Simulation summary

Q: What does DFT-PBEsol give for ordered CuTe0.5Se0.5 [P-6m2]?
A: The volume is 21.9 Å³/atom.

Q: What does SevenNet-0 (machine-learned potential) give for Y2Si3As4O3 [P-42_1m]?
A: The shear modulus (Hill average) is 16.86 GPa, the Young's modulus (Hill average) is 46.06 GPa, the elastic constant C11 is 92.12 GPa, the elastic constant C12 is 46.52 GPa, the elastic constant C13 is 47.94 GPa and the elastic constant C33 is 60.46 GPa.

Q: What does MACE-MPA-0+D3(BJ) (machine-learned potential) give for TaNbS5 [Pmn2_1] (remark: doubtful: it relaxed to a cell whose proportions differ from the given one's by over 8%)?
A: The volume is 28.2 Å³/atom.

Task: estimate the DFT (r2SCAN) result for PtPb2 [P31m] (remark: doubtful).
Answer: density 12.92 g/cm³

Q: What does DFT-PBE give for GeSbCl [P3m1]?
A: The volume is 27.7 Å³/atom.

Q: What does CHGNet 0.3.0 (machine-learned potential) give for Cd2TeSe [P-4m2] (-4.5% biaxial strain in the (001) plane) (remark: without LO-TO splitting)?
A: The top optical phonon is 144 cm-1.

Task: estimate the DFT (r2SCAN) result for Hf3NbO8 [Pm-3m] (at 4.5 GPa).
Answer: volume 10.4 Å³/atom

Q: What does DFT-PBEsol give for NaHg3 [Pm-3m] (on the lattice of NaPb3)?
A: The density of states within about 0.2 eV of the Fermi level is 0.342 states/eV per atom, the shear modulus (Hill average) is 3.30 GPa, the Young's modulus (Hill average) is 8.53 GPa, the elastic constant C11 is 12.18 GPa, the elastic constant C12 is 4.11 GPa and the elastic constant C44 is 2.89 GPa.

Task: estimate the PBE+D3(BJ) result for LuScO2Cl2 [P4mm] (remark: doubtful: the cell is unstable against strain in DFT).
Answer: elastic constant C11 181.6 GPa, elastic constant C12 53.40 GPa, elastic constant C13 34.20 GPa, elastic constant C33 19.91 GPa and elastic constant C44 -21.96 GPa

Q: What does PET-MAD-S 1.6 (machine-learned potential) give for TlGaPAs [Pmm2]?
A: The lowest optical phonon at the zone centre (negative if imaginary) is 51.35 cm⁻¹.

Q: What does DFT (LDA) give for YAu2Tl [Fm-3m] (external pressure of 1.5 GPa)?
A: The volume is 20.1 Å³/atom.

Task: estimate the DFT-PBEsol result for RuIr2NbO8 [Cmm2] ((001)-plane biaxial strain: -0.5%).
Answer: lattice constant a 6.411 Å, lattice constant b 6.529 Å, lattice constant c 6.197 Å, density 9.043 g/cm³, mean distance to the nearest neighbour 1.966 Å and shortest distance from Ir to its first shell of neighbours 1.962 Å

Task: estimate the vdW-DF-cx result for ZrSe2 [Fm-3m].
Answer: theoretical band gap 0.00 eV
In the lab, ZrSe2 (P-3m1) shows a band gap of 1.18 eV.

Q: What does PET-MAD-S 1.6 (machine-learned potential) give for rock salt ZrC [Fm-3m] (external pressure of 15 GPa) (remark: without LO-TO splitting)?
A: The top optical phonon is 443 cm-1.
As measured, ZrC (Fm-3m) at ambient pressure has a zone-centre TO phonon of 13 THz (zone-centre optical mode, TO and LO not distinguished).

Task: estimate the DFT (LDA) result for Li2FeTe2 [P-4m2] (+1% biaxial strain in the (001) plane) (remark: not the ground state).
Answer: density of states within about 0.2 eV of the Fermi level 0.981 states/eV per atom, spin polarisation near the Fermi level -98.77 % and largest spin moment on one atom 3.165 μB

Q: What does DFT (r2SCAN) give for YAlO3 [R32] (+2% biaxial strain in the (0001) plane)?
A: The lattice constant a is 5.455 Å, the lattice constant c is 13.48 Å, the density is 4.700 g/cm³, the mean distance to the nearest neighbour is 2.020 Å, the shortest distance from Y to its first shell of neighbours is 2.162 Å and the longest distance from Y to its first shell of neighbours is 2.424 Å.
Experimentally, YAlO3 (orthorhombic, Pnma) has a density of 5.35 g/cm³ (single crystal, undoped).

Q: What does DFT-PBEsol give for InAlN2 [Cm] (+1.6% biaxial strain in the (001) plane)?
A: The mean electron mass is 0.15 m_e.

Task: estimate the DFT-PBE result for PbCaVO4 [I4mm].
Answer: volume 13.1 Å³/atom

Q: What does DFT (r2SCAN) give for HfWN2 [P-6m2] (at 4 GPa)?
A: The lattice constant a is 2.930 Å, the lattice constant c is 5.758 Å, the density is 15.14 g/cm³, the mean distance to the nearest neighbour is 2.176 Å, the shortest distance from N to its first shell of neighbours is 2.127 Å and the longest distance from N to its first shell of neighbours is 2.578 Å.

Task: estimate the DFT-PBE result for ordered Ge0.75Si0.25O2 [P2/m] ((100)-plane biaxial strain: +1%).
Answer: mean electron mass 0.25 m_e

Q: What does DFT (LDA) give for B2 PdAl?
A: The density of states within about 0.2 eV of the Fermi level is 0.310 states/eV per atom and the mean Fermi velocity is 10.00 10⁵ m/s.

Task: estimate the SevenNet-0+D3(BJ) (machine-learned potential) result for InScAl2O6 [P2_1/c].
Answer: lowest optical phonon at the zone centre (negative if imaginary) -58.94 cm⁻¹

Task: estimate the DFT (r2SCAN) result for Co2Ge [P63/mmc] (at 6 GPa).
Answer: volume 10.9 Å³/atom

Task: estimate the DFT-PBE result for Y3ScRh4 [Im-3m] (on the lattice of Y3ScCu4).
Answer: density of states within about 0.2 eV of the Fermi level 0.495 states/eV per atom